DFT results

InGa2Al2P5 (Imm2) by DFT (LDA) -> unit-cell parameter a 3.887 Å, b lattice parameter 3.891 Å, c-axis lattice parameter 27.53 Å, ρ_calc 3.694 g/cm3, mean nearest-neighbour distance 2.367 Å, shortest Al nearest-neighbour distance 2.351 Å
HfN2V (P4/mmm, tetragonal) by SevenNet-l3i5 (machine-learned potential) -> modulus of rigidity (Hill average) 84.11 GPa, VRH-averaged elastic modulus E 229.8 GPa, elastic constant C11 412.1 GPa, elastic constant C12 249.8 GPa, elastic constant C13 180.0 GPa, elastic constant C33 528.7 GPa
Si-I by AM05 -> average volume per atom 20.1 Å^3/atom [measured: volume 20.02 Å³/atom (300 K, diffraction)]
ZrBr4 (P2/c), +3% biaxial strain in the (001) plane, other dimensions held by rev-vdW-DF2 (remark: doubtful) -> average electron effective mass 2.93 m₀